Simulation summary

Ba2AgInTe3 in Cmce, #64, (001) surface plane
functional: r2SCAN+rVV10
remark: perhaps lowered by a distortion
surface energy: 0.33 J/m2

Cs3GdLu2O6 in P6_3/mcm, #193
functional: r2SCAN
remark: the magnetic order is undecided
net magnetic moment: 0.58 μB/atom

Ni2Ga2Ge in P-3m1, (01-13) surface, no spin
functional: r2SCAN
surface energy: 1.10 J/m2

Ti2AuO in P6_3/mmc, #194, (10-10) surface plane
functional: r2SCAN
surface energy: 1.24 J/m2

CsZnAmS3 in Cmcm, #63
functional: HSE06
theoretical band gap: 1.55 eV

ordered IrTe1.5Se1.5 in Fdd2, #43
functional: r2SCAN+rVV10
net magnetic moment: 0.00 μB/atom

Li3TlCd6In2Te4Se8 in P-4, #81
functional: r2SCAN+rVV10
density: 5.36 g/cm³
energy above competing phases: 36 meV/atom
cohesive energy: 2.90 eV/atom

NaMgGeSe3 in C2/m
functional: r2SCAN+rVV10
formation energy: -0.99 eV/atom

La3SbTe2 in P-3m1, #164
functional: r2SCAN+rVV10
bulk modulus: 59 GPa

Sc2Hf3CN4 in Cmcm
functional: r2SCAN
shear modulus: 189 GPa
Young's modulus: 452 GPa

Cs2Mn4Se5 in I4/m, #87
functional: r2SCAN+rVV10
density: 4.51 g/cm³
energy above competing phases: 17 meV/atom
cohesive energy: 3.79 eV/atom

Li13Cu4MgAl15Se7S25 in P1
functional: r2SCAN
bulk modulus: 53 GPa

ZrGaAlGe in I-4m2, #119
functional: r2SCAN
formation energy: -0.40 eV/atom

α-GeSe in Pnma, #62
functional: r2SCAN+rVV10
bulk modulus: 29 GPa
lab value: bulk modulus = 37.9 GPa

V6WSe11S3 in R3, #146
functional: r2SCAN+D4
formation energy: -0.85 eV/atom

ScHf3N in Pmn2_1, #31, (211) surface plane
functional: r2SCAN
surface energy: 1.88 J/m2

Sr4Bi2Te in I-42d
functional: r2SCANh
formation energy: -1.44 eV/atom

Sc2Ga4O9 in C2/m, #12
functional: r2SCAN
density: 5.00 g/cm³
energy above competing phases: 5 meV/atom
cohesive energy: 5.67 eV/atom

YIn2O2 in R-3m, #166
functional: r2SCAN
net magnetic moment: 0.00 μB/atom

Ca2Pd3O5 in P4_2/nmc, #137
functional: r2SCAN
bulk modulus: 146 GPa

SrAgTiTaO6 in P2_1, #4, no spin
functional: r2SCAN
formation energy: -2.84 eV/atom

PbMg2O4 in P4122
functional: r2SCAN
remark: with spin-orbit coupling
energy above competing phases: 31 meV/atom

CuTe in P-3m1, #164
functional: r2SCAN
density: 6.47 g/cm³
energy above competing phases: 15 meV/atom
cohesive energy: 3.16 eV/atom
states at Fermi level: 0.55 per eV per atom
lab value: CuTe (Pmmn): density = 7.1 g/cm³, cohesive energy = 578 kJ/mol (heats of formation)

ZnPtO2 in P4_2/mmc, #131
functional: HSE06
theoretical least direct gap: 2.31 eV
theoretical band gap with spin-orbit coupling: 1.77 eV